Simulation summary

Experiment gives unstrained MgCO3 (R-3c) a volume of 9.31 Å³/atom (diffraction). Calculations on magnesite (magnesium carbonate) (+0.8% biaxial strain in the (10-10) plane) with DFT (LDA) yield a volume of 9.2 A^3/atom.
As measured, unstrained TiSi2 (Fddd) has a volume of 14.14 Å³/atom (diffraction). With MACE-MPA-0 (machine-learned potential), we obtain for C54-titanium disilicide (+1.5% uniaxial strain along [010]) a volume of 14.2 A^3/atom.
With DFT-r2SCAN, we obtain for ScTi₂N in P6₃/mmc, no. 194 a volume of 15.0 A^3/atom.
Measurements on GaAs (F-43m) at ambient pressure find a volume of 22.59 Å³/atom (diffraction). Calculations on GaAs (gallium arsenide) (at 4 GPa) with DFT-PBEsol yield a volume of 21.5 A^3/atom.
When Sn (Fd-3m) is measured, the volume is 34.19 Å³/atom (diffraction). With DFT-r2SCAN, we obtain for diamond cubic tin a volume of 35.4 A^3/atom.
Calculations on V₂NbB₆ in R-3m, no. 166 with PET-OMAD-S (machine-learned potential) yield a volume of 8.2 A^3/atom.
As measured, Ir (Fm-3m) has a volume of 14.15 Å³/atom (diffraction). With vdW-DF2, we obtain for Ir (iridium) a volume of 15.8 A^3/atom.
When unstrained RuTi (Pm-3m) is measured, the volume is 14.42 Å³/atom (diffraction). Calculations on B2 RuTi in Pm-3m, no. 221 (+1% biaxial strain in the (110) plane) with PET-OMat-S (machine-learned potential) yield a volume of 14.8 A^3/atom.
Measurements on unstrained AlN (P63mc) find a volume of 10.43 Å³/atom (diffraction). With MEAM (force field), we obtain for AlN (aluminum nitride) (+1.2% biaxial strain in the (0001) plane) a volume of 10.6 A^3/atom.
Calculations on TiCuS₂ in P-3m1, no. 164 with DFT-r2SCAN yield a volume of 15.2 A^3/atom.
Calculations on HfGeN₂ in P-6m2, no. 187 with DFT-r2SCAN yield a volume of 12.6 A^3/atom.
Experiment gives NbC (Fm-3m) at ambient pressure a volume of 11.16 Å³/atom (diffraction). Calculations on cubic niobium monocarbide (at 1.5 GPa) with MEAM (force field) yield a volume of 11.8 A^3/atom.
Calculations on ZnMgO₂ in R-3m, no. 166 (-0.75% biaxial strain in the (11-20) plane) with DFT-PBEsol yield a volume of 9.4 A^3/atom.
In the lab, unstrained ZnO (P63mc) shows a volume of 11.90 Å³/atom (298 K, diffraction). Calculations on ZnO (zinc oxide) (-1.5% biaxial strain in the (0001) plane) with PW91 yield a volume of 12.1 A^3/atom.
Measurements on ZrS (P4/nmm) find a volume of 19.88 Å³/atom (diffraction). With PET-OMAD-S (machine-learned potential), we obtain for WC-type ZrS in P-6m2 a volume of 17.3 A^3/atom.
When unstrained BN (F-43m) is measured, the volume is 5.91 Å³/atom (diffraction). Calculations on BN (boron nitride) in Fmm2, no. 42 (-1% biaxial strain in the (010) plane) with DFT (LDA) yield a volume of 8.6 A^3/atom.
In the lab, ScF3 (Pm-3m) shows a volume of 16.15 Å³/atom (300 K, diffraction). With MS2, we obtain for ReO3-type scandium fluoride a volume of 16.6 A^3/atom.
With vdW-DF-C09, we obtain for zinc-blende GaSb in F-43m a volume of 29.3 A^3/atom.
As measured, CdSe (P63mc) has a volume of 28.05 Å³/atom (diffraction). Calculations on zinc blende cadmium selenide in F-43m, no. 216 with DFT-PBEsol yield a volume of 28.2 A^3/atom.
In experiments on ZrC (Fm-3m), the volume is 12.98 Å³/atom (298 K, diffraction). With DFT (LDA), we obtain for cubic zirconium carbide a volume of 12.4 A^3/atom.
Measurements on CdTe (F-43m) find a volume of 34.01 Å³/atom (diffraction). With PBE+D3(BJ), we obtain for hexagonal cadmium telluride a volume of 34.3 A^3/atom.
Calculations on InScN₂ in P4/mmm, no. 123 with DFT-r2SCAN yield a volume of 12.1 A^3/atom.
Experimentally, unstrained Zn2Zr (Fd-3m) has a volume of 16.86 Å³/atom (diffraction). With PET-MAD-S 1.6 (machine-learned potential), we obtain for cubic Laves phase Zn₂Zr (-2% uniaxial strain along [001]) a volume of 16.2 A^3/atom.
As measured, HgTe (F-43m) at ambient pressure has a volume of 33.70 Å³/atom (diffraction). With PBE+D3(BJ), we obtain for HgTe (mercury telluride) in F-43m, no. 216 (at 2 GPa) a volume of 34.1 A^3/atom.